{"compound": "GdYbAl6", "space_group": "I4mm, No. 107", "method": "DFT-r2SCAN", "largest atomic magnetic moment [Bohr magnetons]": 7.18, "volume magnetization μ_0M [T]": 0.00, "Fermi-level spin polarization magnitude [%]": 0.0, "energy gain of the FM state over the most stable alternative spin configuration [meV per magnetic atom]": -21}
{"compound": "CdFe3S4", "space_group": "P-43m, No. 215", "method": "DFT-r2SCAN", "remark": "the magnetic order is undecided", "largest atomic magnetic moment [Bohr magnetons]": 3.26, "volume magnetization μ_0M [T]": 0.00}
{"compound": "FeCo3NiAl3", "space_group": "R-3m, No. 166", "method": "DFT-r2SCAN", "largest atomic magnetic moment [Bohr magnetons]": 2.95, "volume magnetization μ_0M [T]": 0.76, "Fermi-level spin polarization magnitude [%]": 100, "energy gain of the FM state over the most stable alternative spin configuration [meV per magnetic atom]": 101}
{"compound": "MoMn3B4", "space_group": "Pm, No. 6", "method": "DFT-r2SCAN", "largest atomic magnetic moment [Bohr magnetons]": 2.61, "volume magnetization μ_0M [T]": 1.20, "Fermi-level spin polarization magnitude [%]": 30, "energy gain of the FM state over the most stable alternative spin configuration [meV per magnetic atom]": 53}
{"compound": "MgNiCo3O8", "space_group": "R3m, No. 160", "method": "r²SCAN+U", "largest atomic magnetic moment [Bohr magnetons]": 1.50, "volume magnetization μ_0M [T]": 0.09, "energy gain of the FM state over the most stable alternative spin configuration [meV per magnetic atom]": -78}
{"compound": "MnCr3O6", "space_group": "Ibca, No. 73", "method": "DFT-r2SCAN", "largest atomic magnetic moment [Bohr magnetons]": 3.31, "volume magnetization μ_0M [T]": 0.81, "energy gain of the FM state over the most stable alternative spin configuration [meV per magnetic atom]": -19}
{"compound": "ZnIrF7", "space_group": "P-1, No. 2", "method": "DFT-r2SCAN", "remark": "the magnetic order is undecided", "largest atomic magnetic moment [Bohr magnetons]": 0.85, "volume magnetization μ_0M [T]": 0.00, "energy gain of the FM state over the most stable alternative spin configuration [meV per magnetic atom]": -1}
{"compound": "NaMnO2 (sodium manganese dioxide)", "space_group": "Pmmn, No. 59", "expt.": "NaMnO2 (C2/m): ordered moment 2.92 μB (for Mn)", "method": "DFT-PBE", "largest atomic magnetic moment [Bohr magnetons]": 3.05, "volume magnetization μ_0M [T]": 0.00, "energy gain of the FM state over the most stable alternative spin configuration [meV per magnetic atom]": -151}
{"compound": "MnNi3H", "space_group": "Pm-3m", "method": "DFT-r2SCAN", "largest atomic magnetic moment [Bohr magnetons]": 3.78, "volume magnetization μ_0M [T]": 1.30, "Fermi-level spin polarization magnitude [%]": 54, "energy gain of the FM state over the most stable alternative spin configuration [meV per magnetic atom]": 58}
{"compound": "CePt2Sn2", "space_group": "P4/nmm, No. 129", "method": "DFT-r2SCAN", "remark": "the magnetic order is undecided", "largest atomic magnetic moment [Bohr magnetons]": 1.05, "volume magnetization μ_0M [T]": 0.00, "Fermi-level spin polarization magnitude [%]": 0.0, "energy gain of the FM state over the most stable alternative spin configuration [meV per magnetic atom]": -2}
{"compound": "Cs2VF6", "space_group": "P63mc, No. 186", "method": "r²SCAN+rVV10", "remark": "the magnetic order is undecided", "largest atomic magnetic moment [Bohr magnetons]": 0.77, "volume magnetization μ_0M [T]": 0.07, "energy gain of the FM state over the most stable alternative spin configuration [meV per magnetic atom]": 0.0}
{"compound": "(H3O)CoCl3", "space_group": "R3c, No. 161", "method": "DFT-r2SCAN", "largest atomic magnetic moment [Bohr magnetons]": 2.57, "volume magnetization μ_0M [T]": 0.00, "energy gain of the FM state over the most stable alternative spin configuration [meV per magnetic atom]": -90}
{"compound": "K2NaFeO2", "space_group": "P4/nmm, No. 129", "method": "DFT-r2SCAN", "largest atomic magnetic moment [Bohr magnetons]": 2.51, "volume magnetization μ_0M [T]": 0.00, "energy gain of the FM state over the most stable alternative spin configuration [meV per magnetic atom]": -15}
{"compound": "CoRh2Pt2", "space_group": "I4/mmm, No. 139", "method": "DFT-r2SCAN", "remark": "the magnetic order is undecided", "largest atomic magnetic moment [Bohr magnetons]": 2.23, "volume magnetization μ_0M [T]": 0.00, "Fermi-level spin polarization magnitude [%]": 0.0, "energy gain of the FM state over the most stable alternative spin configuration [meV per magnetic atom]": -3.3}
{"compound": "SrReO3", "space_group": "Pm-3m, No. 221", "method": "DFT-r2SCAN", "largest atomic magnetic moment [Bohr magnetons]": 1.15, "volume magnetization μ_0M [T]": 0.00, "energy gain of the FM state over the most stable alternative spin configuration [meV per magnetic atom]": -408}
{"compound": "TiMnCuBe3", "space_group": "R3m, No. 160", "method": "DFT-r2SCAN", "largest atomic magnetic moment [Bohr magnetons]": 2.53, "volume magnetization μ_0M [T]": 0.00, "Fermi-level spin polarization magnitude [%]": 0.0, "energy gain of the FM state over the most stable alternative spin configuration [meV per magnetic atom]": -107}